Simulation summary

YZr₂Pt₂AuSb₄ (space group No. 122) / DFT-r2SCAN / calculated density 10.13 g cm⁻³ / signed distance to the hull of all other phases (positive above) 106 meV/atom / energy of cohesion 4.90 eV per atom
La₂HPO₂ (space group No. 44) / r2SCAN+D4 with the gap of HSE06, with independent particles / extinction coefficient k of the film at 193 nm 1.16 / Re(ñ) of the film at 193 nm 2.50
ordered MgIn₂Se₁.₅S₂.₅ (space group No. 8) / DD-r2SCANH with spin-orbit coupling / calculated VBM–CBM gap 1.80 eV
Mo₂Os₂N (space group No. 187) / vdW-DF-cx / calculated density 15.40 g cm⁻³ / signed distance to the hull of all other phases (positive above) -19 meV/atom / total density of states (TDOS) at EF 0.54 per eV per atom
CsCuO (space group No. 62) / r2SCAN+U / calculated lowest direct bandgap 1.76 eV / calculated electronic band gap Eg with SOC included 1.75 eV
Co₂FeSi (space group No. 225) / DFT-r2SCAN / rigidity modulus 124 GPa / E-modulus 315 GPa
ScHfAu4 (space group P4/mmm) / DFT-r2SCAN / bulk modulus B0 153 GPa
LiCa₃Ni₈O₁₆ (space group No. 1) / DFT-r2SCAN / mean atomic volume 9.5 Å^3/atom
K₂Zn₃Te₄ (space group No. 72) / r2SCAN+rVV10 / mean atomic volume 30.9 Å^3/atom
NbRhGe (space group No. 216) / HSE06 with spin-orbit coupling where it matters, over all directions / electron band mass 0.25 m₀
zinc-blende BeSe (space group No. 216) / DFT-r2SCAN / calculated density 4.25 g cm⁻³ / signed distance to the hull of all other phases (positive above) -939 meV/atom / energy of cohesion 4.10 eV per atom; vs measured: density = 4.315 g/cm³ (sphalerite), cohesive energy = 725 kJ/mol (heats of formation)
NaTlGa₂Te₄ (space group No. 124), temperature: 600, bands: hse06, doping: 21 / Boltzmann transport with scattering in proportion to the density of states (r2SCAN's bands fitted to HSE06's, with spin-orbit coupling) / Seebeck coefficient at 600 K and an electron concentration of 10²¹ cm⁻³ with a scattering rate proportional to the density of states 13 uV/K / thermopower at 600 K for hole doping of 10²¹ cm⁻³ in the DOS scattering model 60 uV/K
Sr4Ga10Sn13 (space group I-43m) / DFT-r2SCAN / magnetization M 0.00 μ_B/atom
CuVO₂ (space group No. 12) / r2SCAN+U / calculated lowest direct bandgap 1.03 eV
LaAlTeO₆ (space group No. 149), temperature: 300 / Boltzmann equation in PET-MAD, on a structure that the potential relaxed and DFT didn't / directionally averaged lattice contribution to the thermal conductivity at 300 K (MLFF + BTE) 8.46 W/m-K / maximum directional lattice thermal conductivity κ_lat at T = 300 K (BTE with MLIP force constants) 8.70 W/m-K / Boltzmann-transport lattice thermal conductivity κl along the poorest-conducting direction at 300 K from a machine-learned force field 7.97 W/m-K / ratio of largest to smallest principal lattice thermal conductivity at 300 K from the phonon Boltzmann equation with a machine-learnt potential 1.09 / orientation-averaged phonon thermal conductivity at 300 K excluding phonon-isotope scattering (BTE with MLIP force constants) 8.50 W/m-K / MLIP-BTE average phonon linewidth normalized by frequency at 300 K 1.14 %
Au₂SbAsTe₂ (space group No. 14), temperature: 600, bands: hse06, carriers: electrons, doping: 19 / r2SCAN's bands fitted to HSE06's (with spin-orbit coupling) / bandgap of the input band structure (HSE06 with SOC) 0.53 eV
K₂Se₂ (space group No. 189) / DFT-HSE06 / calculated VBM–CBM gap 1.68 eV
Sr₇LaPt₂ (space group No. 65) / DFT-r2SCAN / heat of formation -0.49 eV per atom
CsRb₄SnP₃ (space group No. 14), temperature: 300 / r2SCAN+rVV10 / c-axis lattice thermal conductivity at 300 K from the Boltzmann transport equation with r2SCAN 0.30 W/m-K
MnSb₂S₄ (space group No. 166) / r2SCAN+rVV10 / mean atomic volume 22.3 Å^3/atom; vs measured: MnSb2S4 (Pnma): volume = 22.45 Å³/atom (diffraction)
TlGeTaO5 (space group Pna21) / Slack's formula on r2SCAN's elastic constants / κL (Slack, 300 K) 2.0 W/m-K
LiTl2CrF6 (space group R-3m) / DFT-r2SCAN / heat of formation -2.71 eV per atom
Cd8Te7Se (space group F-43m), (100) surface / r2SCAN+rVV10 / surface energy per unit area 0.45 J/m2
Na₃Mg₃Sc₃TeSe₈ (space group No. 8), gap: G0W0 / the Bethe-Salpeter equation (on r2SCAN's bands, from G0W0's gap) / calculated excitation energy of the lowest bright exciton (using the G0W0 quasiparticle gap) 3.16 eV